According to r²SCAN, Ti3IrRh2 (P4/mmm) has a density of states within about 0.4 eV of the Fermi level of 0.974 states/eV per atom.

At the HISS level, the (100) surface of HgZn4S3Se2 (Imm2) (5.9 Å film) shows an ionization energy of 6.59 eV.

According to GGA-PBEsol, AuCu3-type Pt₃Tm has a volume of 16.5 Å³/atom. Measurements on it find a volume of 16.48 Å³/atom (diffraction).

At the r²SCAN level, MnHf₂B₂ (P4/mbm) shows a formation energy of -0.64 eV/atom.